Simulation summary

Compound	Space group	Case	Method	Result	measured
hafnium tin oxide (HfSnO4)	P-4m2, #115	-	r²SCAN	lattice constant a 3.560 Å; c lattice constant 5.324 Å; density ρ 8.889 g/cc; average nearest-neighbour interatomic distance 2.031 Å	-
Sc-Au-Pd compound ScAuPd4	F-43m, #216	-	r²SCAN	bulk modulus B 158 GPa	-
Co-Ni-Pt compound Co3Ni4Pt	P2/m, #10	-	EAM (force field)	GH 69.27 GPa; isotropic Young's modulus in the Voigt–Reuss–Hill (VRH) scheme 185.1 GPa; νH 0.336; longitudinal wave speed cL in a polycrystal 5.006 km s⁻¹; vt (polycrystal) 2.489 km s⁻¹; θD^el 371.0 K	-
post-aragonite strontium carbonate	-	-	MACE-MPA-0 (machine-learned potential)	lowest optical phonon frequency at Γ (imaginary shown as negative) -83.71 cm^-1	-
carbon tetrachloride	I-42m, #121	-	LDA	volume 21.2 A^3/atom	-
tungsten manganese indium boride (WMn2InB4)	Pmmm, #47	-	GGA-PBEsol	electronic DOS in a window of about ±0.2 eV centered on the Fermi energy 0.508 states/eV per atom; spin polarization near the Fermi level -0.69 %; highest spin moment of any atom 1.258 μB; MCA energy (positive for easy-axis anisotropy) 0.007 meV per atom; uniaxial magnetocrystalline anisotropy constant Ku (positive for easy axis) 0.120 MJ/m³; orbital moment of the most magnetic element 0.007 μB	-
technetium silver fluoride (TcAgF6)	R-3, #148	-	r²SCAN	c lattice constant 14.96 Å; density ρ 4.673 g/cc; average nearest-neighbour interatomic distance 1.946 Å	-
cesium cobalt trichloride	P63/mmc, #194	ε_biax = +2.25% in the (0001) plane	TPSS	highest spin moment of any atom 2.542 μB	unstrained CsCoCl3 (P63/mmc): ordered moment 3.11 μB (single crystal, for Co, neutron diffraction)
yttrium nickel oxide (Y2Ni2O7)	Fd-3m, #227	-	PET-OMAD-S (machine-learned potential)	volume 10.6 A^3/atom	-
Ni2BiSbO8	Immm	on the lattice of Fe2BiSbO8	mBEEF	electronic DOS in a window of about ±0.4 eV centered on the Fermi energy 0.292 states/eV per atom; highest spin moment of any atom 0.790 μB	-
rubidium chromium vanadium chloride (RbCrVCl6)	P-31c, #163	-	PET-OMat-S (machine-learned potential)	GH 8.97 GPa; isotropic Young's modulus in the Voigt–Reuss–Hill (VRH) scheme 23.31 GPa; highest Γ-point phonon frequency of the simulation cell 315.6 cm^-1; ΔE vs. P312 order -0.086 meV per atom; νH 0.300; longitudinal wave speed cL in a polycrystal 3.490 km s⁻¹	-
Y-Ni-Zn compound Y2Ni2Zn	Immm, #71	+2.25% shear, axes [100] and [010]	HSE	electronic DOS in a window of about ±0.2 eV centered on the Fermi energy 0.492 states/eV per atom; strain energy 1.449 meV per atom; shear stress 1.112 GPa	-
MgAu2Ga	P63/mmc	+0.5% biaxial strain in the (11-20) plane	r²SCAN	ε⊥ (normal to the (11-20) plane) -0.503 %	-
ordered Rb0.5Li1.5S	C2/m, #12	+2.25% biaxial strain parallel to (100), zero out-of-plane strain	HSE	average nearest-neighbour interatomic distance 2.535 Å; minimum first-shell distance around Li 2.305 Å; longest Li bond length in the first coordination shell 2.838 Å	-
MnNi2Bi3S6	C2/m	-	LDA	calculated Eg 0.00 eV	-
sodium niobate	P4mm, #99	+1.8% shear, axes [001] and [110]	GGA-PBEsol	strain energy 0.255 meV per atom; shear stress 0.762 GPa	-